Simulation summary

Formula & Space group & Theory & Result & measured \\
\hline
tetragonal Y3IrAu2 & P4/mmm & r²SCAN & width of the photon-energy range with hyperbolic dispersion 0.00 eV; avg. Im ε_inter for λ from 800 to 2500 nm 24 & - \\
tetragonal Fe3Rh4Ge & P4/mmm & r²SCAN & modulus of rigidity (G) 86.6 GPa; E-modulus 229 GPa; transverse contraction ratio 0.33; volumetric mass density 10.1 g/cm3; B 219 GPa; universal anisotropy factor AU 1.1 & - \\
Li3MnCl6 & P21/c & r2SCAN+U shifted to the HSE06 gap & refractive index at 589 nm at 54° to the c axis 1.78; nb(589 nm) 2.11; principal refractive index at 589 nm (25° from a) 2.17 & - \\
triclinic NaPu2F8 & P-1 & r2SCAN+U & magnetization 0.69 T; degree of spin polarisation at the Fermi energy 100 % & - \\
Ni5VO4(BO3)2 & Pmc21 & r2SCAN+U & single-crystal elastic constant C44 118 GPa; single-crystal elastic constant C55 46.7 GPa; single-crystal elastic constant C66 55.7 GPa & - \\
Mn2Ir5SiB2 & P4/mbm & r²SCAN & magnetic moment 0.00 μB per atom & - \\
orthorhombic Ag3AuZn3 & Cmmm & r²SCAN & atomic volume 16.8 Å³ per atom & - \\
beta-CrO(OH) & Pmn2_1 & r2SCAN+U & modulus of rigidity (G) 115 GPa; E-modulus 286 GPa; transverse contraction ratio 0.24; volumetric mass density 4.51 g/cm3; B 181 GPa; universal anisotropy factor AU 0.23 & bulk modulus = 191 GPa (300 K, synchrotron X-ray diffraction to 6.2 GPa); CrO(OH) (bracewellite, Pnma): density = 4.47 g/cm³ (single crystal) \\